Computed values

According to r²SCAN+rVV10, Fe(SCN)2 [No. 12] has a S 3p electron count per atom (filled states) of 4.3 and an occupied S 3p band center relative to the valence band maximum of -4.14 eV.
At the r2SCAN meta-GGA level, Hf2Pt9Al [No. 123] shows a shear modulus μ of 103 GPa, an E of 271 GPa, a lateral contraction ratio ν of 0.32, a theoretical density of 18.9 g/cc, a bulk modulus of 248 GPa and an A^U of 0.43.
According to r2SCAN meta-GGA, LaRuSn2 [P21/m] has a ρλ along the worst axis of 43.1 ×10⁻¹⁶ Ω m².
At the r2SCAN meta-GGA level, SrCa10Ag3 [Fm-3m] shows a mean Bader charge on strontium atoms of 0.97 e, a mean Bader charge on calcium atoms of 0.81 e and a mean Bader charge on silver atoms of -3.03 e.
According to r2SCAN meta-GGA, melilite-type Y2Be2GeO7 has a V_zz at the Ge nucleus of -0.46 ×10²¹ V/m², an asymmetry parameter of the electric field gradient at Ge of 0.00, a Ge NQCC (absolute value) of 2.19 MHz and a highest-frequency Ge NQR line of 0.365 MHz.
According to r²SCAN+rVV10 shifted to the HSE06 gap, CsTlAsH [No. 156] has a calculated absorption onset energy minus bandgap of 0.45 eV, a lowest photon energy with direct absorption coefficient α_dir ≥ 10 μm⁻¹ of 2.15 eV, an optical absorption coefficient for vertical transitions at a wavelength of 589 nm of 8.4 per μm and an ideal solar cell efficiency η (thickness L = 0.5 μm, direct absorption) of 19.3 %.
According to r²SCAN+U+rVV10, HgMn3I8 [No. 166] has a convex hull distance ΔE_hull of 15 meV per atom, a theoretical density of 5.51 g/cc and a formation enthalpy with spin-orbit coupling of -0.689 eV atom⁻¹.
At the r2SCAN meta-GGA level, Y3Rh2Sn7 [Cmmm] shows a mean Y Bader volume of 17.9 Å³, a mean Rh Bader volume of 23.1 Å³ and a mean Sn Bader volume of 27.1 Å³.
According to r2SCAN meta-GGA, VCr2Si [No. 40] has a V_zz at the V nucleus of 1.61 ×10²¹ V/m², an asymmetry parameter of the electric field gradient at V of 0.26, a V NQCC (absolute value) of 2.03 MHz, a highest-frequency V NQR line of 0.432 MHz, a V_zz at the Si nucleus of 0.44 ×10²¹ V/m² and an asymmetry parameter of the electric field gradient at Si of 0.74.
At the r2SCAN meta-GGA level, ZrPd5Au6 [No. 71] shows a bare conduction-electron plasma energy E_p of 4.00 eV, a smallest eigenvalue of the unscreened plasma frequency tensor of 3.84 eV, a LSPR quality factor −ε′/ε″ (λ = 633 nm) of 0.24, a solar absorptance at zero transmittance of 38 %, a daylight transmittance of a 10 nm film of 22 % and a width of the hyperbolic region of 0.00 eV.
At the r2SCAN meta-GGA level, NbNi15Sn4 [No. 123] shows a width of the hyperbolic region of 0.00 eV and a mean imaginary part of the interband dielectric function from 800 to 2500 nm of 63.
According to r²SCAN+U+rVV10, Na2NiBr4 [No. 65] has a mean Bader charge on sodium atoms of 0.87 e, a mean Bader charge on nickel atoms of 1.04 e and a mean Bader charge on bromine atoms of -0.69 e.
According to r²SCAN + SOC, Rb2HgSe2 [Ibam] has a SOC-induced split-off energy of the valence band of 0.28 eV, a hole-band spin splitting of 0.00 meV, a valence-band linear Rashba/Dresselhaus spin-splitting coefficient of 0.00 eV Å, a conduction band spin-splitting energy of 0.00 meV and a conduction-band spin-splitting coefficient α of 0.00 eV Å.
According to r2SCAN meta-GGA, YPb2 [No. 63] has a bulk elastic modulus of 56 GPa.
At the r2SCAN meta-GGA level, La2Cu3Zn4Al [No. 115] shows a V_zz at the La nucleus of -4.11 ×10²¹ V/m², an asymmetry parameter of the electric field gradient at La of 0.88, a La NQCC (absolute value) of 20.5 MHz, a highest-frequency La NQR line of 4.02 MHz, a V_zz at the Al nucleus of -1.73 ×10²¹ V/m² and an asymmetry parameter of the electric field gradient at Al of 0.00.
According to r²SCAN+U+rVV10, Fr3MoCl6 [No. 163] has a V_zz at the Mo nucleus of 0.075 ×10²¹ V/m², an asymmetry parameter of the electric field gradient at Mo of 0.00, a Mo NQCC (absolute value) of 0.040 MHz, a highest-frequency Mo NQR line of 0.012 MHz, a V_zz at the Cl nucleus of 10.5 ×10²¹ V/m² and an asymmetry parameter of the electric field gradient at Cl of 0.07.
According to r2SCAN meta-GGA, ScRuRhIn [No. 216] has an In 5s electron count per atom (filled states) of 1.1, an occupied In 5s band center relative to the Fermi level of -6.16 eV, an In 5p electron count per atom (filled states) of 2.1 and an occupied In 5p band center relative to the Fermi level of -2.91 eV.
At the HSE06 hybrid DFT level, Cs3Cu3P2 [R-3m] shows a calculated VBM–CBM gap of 1.87 eV.
According to r²SCAN + SOC, Li5GaO4 [No. 59] has a r2SCAN-calculated gap including spin-orbit effects of 4.70 eV.
At the r²SCAN shifted to the HSE06 gap level, Sc2GeO5 [No. 15] shows a principal refractive index at 589 nm (axis inclined 19° to c) of 1.86, a real part of the refractive index at 589 nm with the electric field 15° off the a axis of 1.88 and an index of refraction along b at a wavelength of 589 nm of 1.88.
At the r²SCAN+rVV10 level, ZnSbI [No. 63] shows a calculated VBM–CBM gap of 0.78 eV.
At the r2SCAN meta-GGA level, Ba2Mg3AlGe4 [No. 115] shows an absorption cross section per unit volume of a small sphere in water from 400 to 700 nm of 10 μm²/μm³ and an absorption cross section per unit volume of a small sphere in water from 700 to 1350 nm of 8.2 μm²/μm³.
According to r2SCAN meta-GGA, Er2Ni3Si5 [Ibam] has an ε″ (interband, 3 eV) of 16 and an ε″ (interband, 5 eV) of 11.
At the HSE06 hybrid DFT level, Cs2HgS2 [No. 55] shows a calculated minimum direct band gap of 3.34 eV, a bandgap calculated with spin–orbit coupling (SOC) of 3.29 eV and a calculated minimum direct band gap with spin-orbit coupling of 3.36 eV.
According to r2SCAN meta-GGA, HfNi4Ag [No. 216] has a calculated VBM–CBM gap of 0.00 eV.
According to r2SCAN meta-GGA, AcCO [No. 12] has a formation energy of -2.09 eV atom⁻¹.
According to HSE06 hybrid DFT, CrP3O9 [C2/c] has a calculated VBM–CBM gap of 5.39 eV.
At the r²SCAN+rVV10 level, Cs2Ag2HgCl6 [No. 166] shows a mean Cs Bader volume of 40.3 Å³, a mean Ag Bader volume of 22.3 Å³, a mean Hg Bader volume of 19.5 Å³ and a mean Cl Bader volume of 31.7 Å³.
According to r2SCAN meta-GGA, Co3GaAl2 [No. 123] has an Al 3p electron count per atom (filled states) of 2.3 and an occupied Al 3p band center relative to the Fermi level of -4.55 eV.
At the r²SCAN+rVV10 level, SnI4 [P-43m] shows a calculated minimum direct band gap with spin-orbit coupling of 0.85 eV. In the lab, SnI4 (Pa-3) shows an optical gap of 2.6 eV (film, UV-vis absorption).
According to r2SCAN meta-GGA, La2MgPt3Ge4 [P-4m2] has a mean La Bader volume of 21.6 Å³, a mean Mg Bader volume of 6.1 Å³, a mean Pt Bader volume of 24.6 Å³ and a mean Ge Bader volume of 19.0 Å³.
According to r2SCAN meta-GGA, Mg2Ir2Ge3 [No. 12] has a D(E_F) of 0.26 per eV per atom.